Benchmark for rhombohedral Sb2Te3 (R-3m)

Volume
- expt.: 31.97 Å³/atom (302 K, diffraction)
- expt.: 31.24 Å³/atom (diffraction)
- calculated, PET-OMat (a learned potential that was trained on PBE), at its own relaxed structure and not DFT's: 36.25 Å³/atom
- calculated, r2SCAN-L: 34.67 Å³/atom
- calculated, PET-OMATPES (a learned potential that was trained on r2SCAN), at its own relaxed structure and not DFT's: 33.85 Å³/atom
- calculated, LDA: 30.89 Å³/atom
- calculated, PBE: 34.43 Å³/atom
- calculated, rVV10: 34.14 Å³/atom
- calculated, PBE0: 34.14 Å³/atom
- calculated, PBEsol: 31.5 Å³/atom
- calculated, optPBE-vdW: 34.39 Å³/atom
- calculated, PET-OMat-S+D3(BJ) (machine-learned potential): 31.93 Å³/atom
- calculated, r²SCAN: 34.2 Å³/atom
- calculated, MS2: 33.05 Å³/atom
- calculated, PBEsol+D3(BJ): 30.61 Å³/atom
- calculated, vdW-DF2: 37.9 Å³/atom